cubic perovskite F₃KMn [Pm3̄m, #221] by vdW-DF-cx => unit-cell edge length a 4.191 angstrom; vs experiment: a = 4.19 Å
Heusler Mn2VGa [Fm-3m] by PET-OMATPES (a learned potential that was trained on r²SCAN), at its own relaxed structure and not DFT's => volume per atom 13.8 Å³ per atom; vs experiment: volume = 14.15 Å³/atom (diffraction)
ZnMn2O4 [I41/amd] by DFT-HSE06 => Mn spin moment 3.30 μB
B33 NiZr by DFT-PBEsol => compressional wave velocity v_p 5.13 km/s, transverse elastic wave velocity 2.23 km/s, Debye temperature θ_D 290 K; vs experiment: Debye temperature = 270 K (CrB type)
InSb2S4Cl [C2/m] by DFT (LDA) => ΔH_f -0.55 eV per atom
cubic BaF₂ [Fm3̄m, #225] by HSE06+D3 => computed lowest direct bandgap 8.99 eV; vs experiment: smallest direct gap = 11.0 eV (far-UV reflectance)
tetragonal CsAuI3 perovskite [I4/mmm], on the r2SCAN+rVV10 structure by DFT-HSE06 => computed lowest direct bandgap 0.80 eV; vs experiment: band gap = 1.06 eV (powder, optical absorption edge)
AgGaTe2 [I-42d] by vdW-DF2 => volume per atom 35.0 Å³ per atom; vs experiment: volume = 29.51 Å³/atom (diffraction)